Calculated properties

We ran r²SCAN on K2CuPdCl5 in P4/mmm and found that its rigidity modulus is 10 GPa and its E-modulus is 27 GPa.
When Gd3Si2O6Cl5 in C2/m is calculated with r²SCAN, the ΔH$_f$ is -3.1 eV atom⁻¹.
When Hf5TaOs3Cu in P4/nmm is calculated with r²SCAN, the total magnetic moment per atom is 0.0 μB/atom.
When triclinic NaMoS₂ in #2 is calculated with LAK, the calculated LAK direct–fundamental gap difference is 0.02 eV.
When KYW2O8 in P4/nnc is calculated with HSE, the average volume per atom is 15 A^3/atom. When KYW2O8 (C2/c) is measured, the volume is 13.10 Å³/atom (diffraction).
We ran r²SCAN on arsenenic acid in P1 and found that its average volume per atom is 12 A^3/atom.
When K$_2$Tl$_8$Se$_5$ in P1 is calculated with HSE, the calculated band gap is 0.7 eV.
When Rb$_2$MnBr$_5$ in P4/mmm is calculated with r2SCAN+U+rVV10, the average volume per atom is 34 A^3/atom.
We ran r²SCAN on L12 Ni3Ge in Pm-3m and found that its ρ$_{calc}$ is 9.37 g/cm³, its energy relative to the most stable decomposition products is -38 meV per atom, its E$_{coh}$ is 4.70 eV atom⁻¹ and its density of states at the Fermi energy is 0.53 per eV per atom.
We ran GGA-PBE on LiRhO2 in Fd-3m and found that its total magnetic moment per atom is 0.0 μB/atom.
When Na$_3$Al$_3$Sb$_4$ in I$\bar{4}$3d is calculated with r²SCAN, the ΔH$_f$ is -0.3 eV atom⁻¹.
When LaMgSb in P4/nmm is calculated with r²SCAN, the average volume per atom is 28 A^3/atom.
When Na2Ca3Sb4 in P-1 is calculated with r2SCAN+rVV10, the ΔH$_f$ is -0.9 eV atom⁻¹.
When HfGeF$_6$ in Fm$\bar{3}$m is calculated with r2SCAN0, the ΔH$_f$ is -3.3 eV atom⁻¹.
When PbYCuSe$_3$ in Cmcm is calculated with HSE, the calculated band gap is 2.0 eV.
We ran r2SCAN+rVV10 on CsLu$_6$SbS$_{11}$ in Pm and found that its average volume per atom is 25 A^3/atom.